First-principles data

When HfNbO4 in Pc is calculated with PBE, the crystallographic density Dx is 8.184 g/cm3, the mean NN distance is 2.074 Å, the a-axis length is 5.103 Å, the b-axis length is 5.140 Å, the unit-cell parameter c is 5.299 Å and the lattice angle β of the conventional cell is 101.7 deg.
When ordered Cd0.5Zn0.5Te in R3m is calculated with PBEsol, the crystallographic density Dx is 5.786 g/cm3, the mean NN distance is 2.679 Å, the a-axis length is 4.435 Å, the unit-cell parameter c is 21.89 Å and the mean Te-site bond distance (CN = 4) is 2.725 Å.
When In2NAs in Pmn21 is calculated with r²SCAN, the crystallographic density Dx is 6.270 g/cm3, the mean NN distance is 2.290 Å, the a-axis length is 3.849 Å, the b-axis length is 6.950 Å, the unit-cell parameter c is 6.307 Å and the mean As-site bond distance (CN = 7) is 3.083 Å.
We ran PBE on Ba2NbTiO6 in P4/mmm and found that its crystallographic density Dx is 6.280 g/cm3, its mean NN distance is 2.192 Å, its a-axis length is 4.075 Å, its unit-cell parameter c is 8.143 Å and its mean Nb-site bond distance (CN = 6) is 2.035 Å.
We ran r²SCAN on As2O3 in Fdd2 and found that its crystallographic density Dx is 3.671 g/cm3, its mean NN distance is 1.783 Å, its a-axis length is 8.559 Å, its b-axis length is 18.57 Å, its unit-cell parameter c is 4.504 Å and its mean As-site bond distance (CN = 4) is 2.136 Å. In the lab, As2O3 (arsenolite, Fd-3m) shows a density of 3.87 g/cm³ (298 K, X-ray density).
When orthorhombic IrSi is calculated with PBE, the crystallographic density Dx is 12.69 g/cm3, the mean NN distance is 2.425 Å, the a-axis length is 5.577 Å, the b-axis length is 3.274 Å, the unit-cell parameter c is 6.314 Å and the mean Ir-site bond distance (CN = 10) is 2.674 Å. When it is measured, the density is 13.067 g/cm³ (MnP type, X-ray density) and a = 5.546 Å (powder, on the paper's own axes).
We ran r²SCAN on Ta3Sn in Pm-3n and found that its crystallographic density Dx is 14.76 g/cm3, its mean NN distance is 2.728 Å, its a-axis length is 5.300 Å and its mean Ta-site bond distance (CN = 14) is 3.080 Å. Experimentally, it has a = 5.278 Å (beta-W type, polycrystal, X-ray diffraction).
When InVS2Se2 in P3m1 is calculated with PBE+D3(BJ), the crystallographic density Dx is 5.245 g/cm3, the mean NN distance is 2.528 Å, the a-axis length is 3.404 Å, the unit-cell parameter c is 12.24 Å and the mean In-site bond distance (CN = 6) is 2.666 Å.
When zinc-blende GaN (ε_[001] = +0.8%, uniaxial) is calculated with PBE, the crystallographic density Dx is 5.892 g/cm3, the mean NN distance is 1.972 Å, the minimum first-shell coordination distance d_min of Ga is 1.972 Å, the longest Ga bond length in the first coordination shell is 1.972 Å and the mean transverse normal strain is -0.270 %. Experiment gives unstrained GaN (zincblende, F-43m) a density of 6.095 g/cm³.
When Ba2SnAs2 in Cmc21 is calculated with PBEsol, the crystallographic density Dx is 5.672 g/cm3, the mean NN distance is 2.909 Å, the a-axis length is 4.307 Å, the b-axis length is 20.93 Å, the unit-cell parameter c is 7.056 Å and the mean Sn-site bond distance (CN = 4) is 2.915 Å.
When WCrGa8 in C2/m is calculated with PBE, the crystallographic density Dx is 8.306 g/cm3, the mean NN distance is 2.674 Å, the a-axis length is 9.418 Å, the b-axis length is 3.679 Å, the unit-cell parameter c is 9.187 Å and the lattice angle β of the conventional cell is 94.57 deg.
We ran r²SCAN on ordered Sn0.125Si0.875 in P-43m (ε_[110] = +1.5%, uniaxial) and found that its crystallographic density Dx is 2.991 g/cm3, its mean NN distance is 2.399 Å, its minimum first-shell coordination distance d_min of Si is 2.380 Å and its longest Si bond length in the first coordination shell is 2.539 Å.